First-principles data

r2SCAN gives Ca4Mg4SeSTe6 (Pm) a mean electronic relative permittivity of 4.669 and a long-wavelength refractive index (mean over directions) of 2.161.
r2SCAN+D3(BJ)-ATM predicts that Bi3SbO8 (P-1) has a mean electronic relative permittivity of 5.638 and a long-wavelength refractive index (mean over directions) of 2.374.
PBEsol predicts that KRb2ScCl6 (R-3) has a mean electronic relative permittivity of 2.705, a long-wavelength refractive index (mean over directions) of 1.645 and a birefringence (extraordinary less ordinary index) of 0.013.
r2SCAN gives GaScZnSe2STe (No. 1) a mean electronic relative permittivity of 6.357 and a long-wavelength refractive index (mean over directions) of 2.521.
r2SCAN gives Lu2Ba2O5 (No. 123) (ε_biax = -1.5% in the (001) plane) a mean electronic relative permittivity of 4.029, a long-wavelength refractive index (mean over directions) of 2.007 and a birefringence (extraordinary less ordinary index) of 0.029.
EV93 gives ordered Hf0.75Ti0.25RhP (No. 215) (remark: doubtful) a mean electronic relative permittivity of 15.78 and a long-wavelength refractive index (mean over directions) of 3.973.
PBEsol gives Mo2AgScO8 (No. 119) (under 7.5 GPa) (remark: doubtful) a mean electronic relative permittivity of 5.361 and a long-wavelength refractive index (mean over directions) of 2.315.
PBEsol predicts that Bi3SbNb4O16 (No. 1) (remark: doubtful: the cell isn't fully relaxed) has a mean electronic relative permittivity of 6.456 and a long-wavelength refractive index (mean over directions) of 2.541.
r2SCAN predicts that MgCd3S2Se2 (Pm) has a mean electronic relative permittivity of 5.357 and a long-wavelength refractive index (mean over directions) of 2.315.
PBEsol predicts that ordered Cs0.5Rb0.5Te (No. 26) (remark: doubtful) has a mean electronic relative permittivity of 6.387 and a long-wavelength refractive index (mean over directions) of 2.527.
PBEsol predicts that RbCdIrBrCl5 (P1) has a mean electronic relative permittivity of 3.322 and a long-wavelength refractive index (mean over directions) of 1.823.
PBEsol predicts that CdRbSbBr6 (No. 149) has a mean electronic relative permittivity of 3.705, a long-wavelength refractive index (mean over directions) of 1.925 and a birefringence (extraordinary less ordinary index) of -0.239.
r2SCAN+D3(BJ) gives ZrMgNa2S4 (No. 10) a mean electronic relative permittivity of 5.470 and a long-wavelength refractive index (mean over directions) of 2.339.
r2SCAN gives AgBO2 (No. 12) a mean electronic relative permittivity of 3.523 and a long-wavelength refractive index (mean over directions) of 1.877.
r2SCAN predicts that RbAg2PS4 (No. 121) (lattice fixed to that of Na2RbPS4) has a mean electronic relative permittivity of 4.982, a long-wavelength refractive index (mean over directions) of 2.232 and a birefringence (extraordinary less ordinary index) of -0.148.
r2SCAN gives Ag2HfWO6 (R-3) a mean electronic relative permittivity of 6.170, a long-wavelength refractive index (mean over directions) of 2.484 and a birefringence (extraordinary less ordinary index) of -0.009.
PBEsol predicts that AlAgSeTe (No. 9) (remark: doubtful) has a mean electronic relative permittivity of 8.360 and a long-wavelength refractive index (mean over directions) of 2.891.
PBEsol predicts that Au5AgFr2S4 (No. 2) has a mean electronic relative permittivity of 5.810 and a long-wavelength refractive index (mean over directions) of 2.410.
r2SCAN gives CrMgSr2O6 (No. 87) (remark: doubtful) a mean electronic relative permittivity of 7.559 and a long-wavelength refractive index (mean over directions) of 2.749.
r2SCAN+D3(BJ)-ATM gives scheelite LuNbO4 (I41/a) (+1% biaxial strain in the (001) plane) a mean electronic relative permittivity of 4.567, a long-wavelength refractive index (mean over directions) of 2.137 and a birefringence (extraordinary less ordinary index) of -0.086.
PBEsol predicts that ordered In0.5Al0.5Se (No. 62) (remark: doubtful) has a mean electronic relative permittivity of 10.43, a mean lattice thermal conductivity at 300 K of 0.848 W/(m K), a mean lattice thermal conductivity at 300 K with a single isotope of each element of 0.856 W/(m K) and a long-wavelength refractive index (mean over directions) of 3.230.
PBEsol gives PdNaCsH2 (No. 107) (ε_biax = -1.5% in the (001) plane) (remark: doubtful) a mean electronic relative permittivity of 8.757 and a long-wavelength refractive index (mean over directions) of 2.959.
r2SCAN+D3(BJ)-ATM predicts that Hg2LiBSe4 (No. 82) (ε_biax = +3% in the (001) plane) (remark: doubtful) has a mean electronic relative permittivity of 8.956 and a long-wavelength refractive index (mean over directions) of 2.993.
HLE16 gives orthorhombic TaLaO4 a mean electronic relative permittivity of 5.623 and a long-wavelength refractive index (mean over directions) of 2.371. When TaLaO4 (monoclinic P21/c) is measured, the electronic permittivity is 4.63 (ceramic, 300 K, infrared reflectivity fit).